Simulation summary

MoCr2Si6 (C222), Ta substituting for Mo, 1 in 4
functional: PW91
remark: doubtful: it includes the strain energy of another functional's geometry
substitution energy: 0.42 eV

monoclinic Sc$_5$InO$_9$ (Cm)
functional: DFT-PBEsol
volume: 11.2 Å³ per atom

orthorhombic Ti$_4$CN (Cmmm), molybdenum replacing titanium (MoTi) (next to 2 C and 1 N), 1 of 16 replaced
functional: DFT-PBEsol
density of states within about 0.4 eV of the Fermi level: 0.540 states/eV per atom

tetragonal ordered In$_{0.25}$Ga$_{0.25}$Al$_{0.5}$N (I$\bar{4}$), (100) facet, thickness t = 11.3 Å
functional: DFT (r2SCAN)
electron affinity: 4.41 eV

2H delafossite CuAlO$_2$, neutral antisite aluminum on the copper sublattice (AlCu), 32-atom supercell, elemental reference states
functional: MACE-MPA-0 (machine-learned potential)
formation energy: -0.83 eV

rhombohedral GeSb$_2$Se$_2$Te$_2$ (R3m), 2D form, 2-layer stack
functional: rVV10
mean distance to the nearest neighbour: 2.913 Å
height between the outermost atoms: 24.61 Å
mean spacing of the layers: 13.68 Å

monoclinic HfTiNbN$_3$ (C2)
functional: DFT-PBEsol
lattice constant a: 5.341 Å
lattice constant b: 9.332 Å
lattice constant c: 3.086 Å

hexagonal ordered InSe$_{0.5}$S$_{0.5}$ (P6$_3$mc), 2D form, 3-layer stack
functional: PW91
computed smallest direct gap: 0.969 eV

AlGaS3 (R3c)
functional: PET-OMat-S (machine-learned potential)
elastic constant C44: 27.98 GPa
highest zone-centre vibration of the computed cell: 369.4 cm⁻¹
Poisson's ratio (Hill average): 0.315
longitudinal speed of sound in a polycrystal: 6.281 km/s
transverse speed of sound in a polycrystal: 3.264 km/s
elastic Debye temperature: 414.1 K

orthorhombic Mo$_2$C (Pbcn), (010) facet, thickness t = 9.1 Å
functional: DFT-PBE
density of states within about 0.2 eV of the Fermi level: 0.715 states/eV per atom

Zr4CN3 (C2/m), S substituting for N (site 2 of 2), 8.33% S
functional: DFT (r2SCAN)
remark: doubtful: the average over energy may be far from the value at the Fermi level itself, and can even change the other way
density of states within about 0.4 eV of the Fermi level: 0.267 states/eV per atom

trigonal In$_2$AlP$_2$As (P3m1), (11$\bar{2}$0) facet, thickness t = 4.1 Å
functional: HSEsol
electron affinity: 3.47 eV

monoclinic Na$_2$Nb$_4$O$_{11}$ (C2/m), copper replacing sodium (CuNa), 1 of 4 replaced
functional: DFT (r2SCAN)
computed widest gap near the Fermi level: 1.340 eV
computed gap between filled and empty levels: 1.340 eV
lab value: undoped Na2Nb4O11 (C2/c): band gap = 3.6 eV (powder)

orthorhombic ordered MoS$_{1.5}$Se$_{0.5}$ (Pmm2), neutral sulfur vacancy (VS) (site 2 of 3), 24-atom supercell, elemental reference states
functional: TPSS
remark: doubtful: it includes the strain energy of another functional's geometry
formation energy: 2.90 eV

hcp Cu, (0001) facet, thickness t = 6.2 Å
functional: DFT (r2SCAN)
computed band gap: 0.00 eV
lab value: bulk Cu (Fm-3m): band gap = 0 eV (a metal, no gap)

RbAuS, (100)-oriented slab, ~10 Å thick, outermost Au replaced by Tl
functional: hybrid DFT (HSE06)
electron affinity: 4.27 eV

monoclinic In$_3$Ga$_3$AsP$_2$Sb$_3$ (Pm)
functional: mBJ
electron effective mass: 0.08 electron masses

Zr2N2ClBr (R3m), sheet, 2 layers
functional: PBE+D3(BJ)
mean distance to the nearest neighbour: 2.364 Å
height between the outermost atoms: 15.87 Å
mean spacing of the layers: 9.473 Å

orthorhombic BaTiO$_3$ (Cmm2), chlorine replacing oxygen (ClO) (6-fold site), biaxial ε$_∥$ = +2.4% on (110), doping level 1/18
functional: DFT-PBE
computed widest gap near the Fermi level: 2.042 eV
computed gap between filled and empty levels: 0.000 eV
lab value: BaTiO3 (P4mm): band gap = 3.3 eV (n-type)

Hf2ZrS4Se2 (C2/m), sheet, 2 layers
functional: DFT (r2SCAN)
hole mass (harmonic mean over directions): 0.243 m_e

CuAu-type MgIn, (110) facet, thickness t = 4.6 Å
functional: DFT (LDA)
work function: 4.06 eV

orthorhombic ordered Hf$_{0.75}$Ti$_{0.25}$Si$_2$ (C222)
functional: DFT-PBE
density: 7.099 g/cm³
mean distance to the nearest neighbour: 2.608 Å
lattice constant a: 8.553 Å
lattice constant b: 8.841 Å
lattice constant c: 4.999 Å
mean distance from Ti to its 10 nearest neighbours: 2.754 Å

trigonal TiO$_2$ (P3$_1$21), (10$\bar{1}$1) facet, thickness t = 7.8 Å
functional: DFT-PBEsol
ionization energy: 7.92 eV
lab value: TiO2 (anatase, I41/amd): ionisation energy = 7.3 eV (valence band maximum relative to vacuum)

monoclinic ordered Mg$_{0.25}$Cd$_{0.5}$Zn$_{0.25}$Te (Cm), (010) facet, thickness t = 11.5 Å
functional: DFT-PBE
mean distance to the nearest neighbour: 2.736 Å
distance between the film's outermost nuclei: 9.793 Å
shortest distance between two atoms: 2.619 Å

rhombohedral Fe$_3$Co$_2$ (R$\bar{3}$m), (0001) facet, thickness t = 4.1 Å
functional: DFT-PBE
remark: doubtful
density of states within about 0.2 eV of the Fermi level: 0.685 states/eV per atom
spin polarisation near the Fermi level: -56.19 %

monoclinic SnGe$_2$Te$_3$ (Cm), (010) facet, thickness t = 8.6 Å
functional: HSE06@PBE
electron affinity: 3.92 eV

MoVS3Te (Pm)
functional: PBE+D3(BJ)
magnetic moment: 0.03 μB per atom

cuprostibite (Cu$_2$Sb), (100) facet, thickness t = 6.1 Å
functional: revPBE
remark: doubtful: it includes the strain energy of another functional's geometry
surface energy: 0.71 J/m²

pyrite IrO$_2$, (001) facet, thickness t = 4.9 Å
functional: DFT-PBEsol
surface energy: 1.92 J/m²

rhombohedral Ge$_2$SiN$_4$ (R3m)
functional: vdW-DF-C09
volume: 9.7 Å³ per atom

tetragonal CoCuAl (I4mm), (110) facet, thickness t = 6.0 Å
functional: DFT-PBEsol
surface energy: 2.03 J/m²

wurtzite BP, arsenic replacing phosphorus (AsP), 1 of 18 replaced
functional: DFT (LDA)
remark: doubtful: it includes the strain energy of another functional's geometry
substitution energy: 0.96 eV